Computed values

r²SCAN+rVV10+SOC run on C16H11ClO (space group P1) finished: directional harmonic mean hole mass ⟨1/mh*⟩⁻¹ = 2.488 m_e
vdW-DF-cx run on α-carbon tetrafluoride, at 1 GPa finished: theoretical VBM–CBM gap = 9.90 eV
r²SCAN run on Pd2AuTe6 (space group P-31m), -1.2% biaxial strain in the (0001) plane finished: energy relative to the unstrained structure = 2.813 meV atom⁻¹, average of the two in-plane principal stresses (tension taken as positive) = -1.466 GPa
r²SCAN run on Mg3BN3 (magnesium boron nitride) (space group P4/mmm) finished: bulk modulus = 127 GPa
PBEsol run on BaSiSe3 (space group C2/m) finished: elastic-constant Debye temperature TD = 168.2 K
MACE-MPA-0 (machine-learned potential) run on Ti8Ru3Cu5 (space group P4mm) finished: V/N = 14.6 Å³/atom
r²SCAN run on Mn3CoPtNi7 (space group Pmm2) finished: theoretical VBM–CBM gap = 0.00 eV
PBEsol run on CrN (chromium nitride) (space group I4/mmm), +2% biaxial strain in the (110) plane finished: magnetic moment per atom = 0.00 μ_B/atom
vdW-DF3-opt2 run on face-centered cubic argon finished: theoretical VBM–CBM gap = 8.39 eV; vs experiment: band gap = 14.15 eV
r²SCAN run on La2Mo2Al2C (space group C2/m) finished: crystallographic density Dx = 6.116 g cm⁻³, average nearest-neighbor distance = 2.434 Å, lattice parameter along the a axis = 11.61 Å, b lattice parameter = 3.808 Å, lattice constant c = 7.949 Å, β angle of the conventional unit cell = 124.1 °
HSE06+D3 run on C24H18N6 (space group P-1), +2.4% biaxial strain in the (010) plane finished: theoretical VBM–CBM gap = 0.57 eV
PET-OMat-S (machine-learned potential) run on NiAgAs (space group F-43m) finished: bulk modulus = 107 GPa